Crystal; Space group; System; Theory; Remark; Result; measured
rocksalt aluminum phosphide; Fm-3m; -; optB88-vdW; without LO-TO splitting; highest-frequency Γ mode without LO–TO splitting 191 cm^-1; AlP (F-43m): zone-centre TO phonon = 440 cm⁻¹ (300 K)
ordered Hf0.5Ti0.5Ge; Pmma; -2.4% uniaxial strain along [001]; PBEsol; -; "a-axis lattice constant 7.622 Å; unit-cell parameter b 3.801 Å; length of lattice vector c 4.613 Å; mass density 9.236 g/cm^3; average nearest-neighbor distance 2.692 Å; minimum distance from Ti to its nearest neighbors 2.692 Å"; -
zinc selenide; P6_222; -; GW (G0W0 from PBE); -; calculated min. direct gap 1.599 eV; ZnSe (F-43m): band gap = 2.6 eV (0 K)
ordered Ta0.5Nb0.5W; P2/m; -; PBE; -; average volume per atom 17 Å^3/atom; -
Hf2Sn3O10; Cmmm; -; PBEsol; -; conduction-band effective mass 0.31 mₑ; -
AuAl5S8; F-43m; -; PET-OMat-S+D3(BJ) (machine-learned potential); -; formation energy from the elements -1.0 eV per atom; -
AuAlSe2; -; 2D sheet; RPBE; doubtful; electron affinity (EA) 4.6 eV; -
Ti2SC MAX phase; -; -; PBEsol; -; formation energy from the elements -1.4 eV per atom; -
Al2InN3; Cmc2_1; -; HSE06@PBE; -; calculated bandgap energy 3.3 eV; -
tetragonal BiOI; P4/nmm; -0.8% biaxial strain in the (001) plane; PBE+D3(BJ); without LO-TO splitting; highest-frequency Γ mode without LO–TO splitting 435 cm^-1; -
lead bromide; -; 2D sheet; PET-OMAD-S (machine-learned potential); -; average two-dimensional elastic modulus E2D 12.56 N/m; -
CuAu-I ordered InGaAs2; P-4m2; -; PBEsol; doubtful; bulk modulus B0 66 GPa; -
ordered Cd0.25Zn0.75O; P3m1; -; PBE; -; average volume per atom 13 Å^3/atom; -
NiCu2; I4/mmm; -; PBE; doubtful; DOS within ~0.2 eV of EF 0.634 states/eV per atom; -
Sr2TiSnO6; P4/mmm; at 5 GPa; PBEsol; -; "a-axis lattice constant 5.572 Å; length of lattice vector c 3.956 Å; mass density 5.920 g/cm^3; average nearest-neighbor distance 2.110 Å; minimum distance from O to its nearest neighbors 1.920 Å; distance from oxygen to the furthest atom in its first coordination sphere 2.020 Å"; -
zinc-blende SiGe; F-43m; +2% uniaxial strain along [111]; PBEsol; -; "a-axis lattice constant 5.582 Å; mass density 3.847 g/cm^3; average nearest-neighbor distance 2.411 Å; minimum distance from Si to its nearest neighbors 2.411 Å; distance from silicon to the furthest atom in its first coordination sphere 2.436 Å; strain averaged over the two transverse directions -0.325 %"; -
Ta3WSi8; Immm; -; MACE-MPA-0 (machine-learned potential); -; formation energy from the elements -0.4 eV per atom; -
zinc metastannate; Cm; -; SevenNet-l3i5 (machine-learned potential); -; formation energy from the elements -1.4 eV per atom; -
hafnium nitride; P6_3/mmc; -; PET-OMAD-S (machine-learned potential); -; formation energy from the elements -1.9 eV per atom; HfN (Fm-3m): formation enthalpy = -373.6 kJ/mol (298.15 K)
InGaSb2; P1; Cm order with 58% unlike pairs; PBEsol; -; average volume per atom 32 Å^3/atom; -
ordered CdS0.75Se0.25; Pmm2; +1.6% biaxial strain in the (001) plane, other dimensions held; Stillinger-Weber (force field); -; lowest Γ-point phonon frequency excluding acoustic modes (imaginary reported as negative) 85.27 cm^-1; -
ordered LiTa0.5Nb0.5O3; R3; -0.75% biaxial strain in the (0001) plane; PBE; doubtful; conduction-band effective mass 2.47 mₑ; -
Fe2IrNi5; I4/mmm; at 8 GPa; SevenNet-0 (machine-learned potential); -; average volume per atom 11 Å^3/atom; -
sodium bismuth sulfide; I4_1/amd; +3% biaxial strain in the (001) plane, other dimensions held; PBEsol; -; "average nearest-neighbor distance 2.819 Å; minimum distance from Bi to its nearest neighbors 2.793 Å; distance from bismuth to the furthest atom in its first coordination sphere 2.897 Å"; -
bcc lead; -; -; WC; -; average volume per atom 31 Å^3/atom; Pb (Fm-3m): volume = 30.32 Å³/atom (diffraction)
MnHfO3; R3c; +1.5% biaxial strain in the (0001) plane; PBEsol+U; -; magnetic moment 0.0 μB/atom; -
In2Al4N5P; P3m1; +1% biaxial strain in the (0001) plane; PBEsol; -; (0001) out-of-plane strain -0.671 %; -
FeCoPt; P3m1; -; rSCAN; -; "DOS within ~0.2 eV of EF 0.923 states/eV per atom; mean Fermi velocity ⟨vF⟩ 3.267 10⁵ m/s; degree of spin polarisation around EF -65.15 %; max. atomic spin moment ms 3.032 μB"; -
In6GaTe6Se; R3m; -; PBEsol; -; average volume per atom 28 Å^3/atom; -
HfZrCN; R3m; +1% biaxial strain in the (0001) plane; PBE; -; "a-axis lattice constant 3.302 Å; length of lattice vector c 15.95 Å; mass density 9.783 g/cm^3; average nearest-neighbor distance 2.312 Å; minimum distance from Hf to its nearest neighbors 2.301 Å; distance from hafnium to the furthest atom in its first coordination sphere 2.316 Å"; -
cubic perovskite lead metastannate; -; -; PBEsol; -; "mass density 9.142 g/cm^3; average nearest-neighbor distance 2.209 Å; a-axis lattice constant 4.080 Å; average distance from the Sn site to its 6 nearest neighbors 2.040 Å"; PbSnO3 (phase not stated): density = 8.1 g/cm³
cubic GeTe; Fm-3m; -; MACE-MPA-0 (machine-learned potential); -; bulk modulus B0 49 GPa; GeTe (R3m): bulk modulus = 36.7 GPa (resonant ultrasound spectroscopy at room temperature)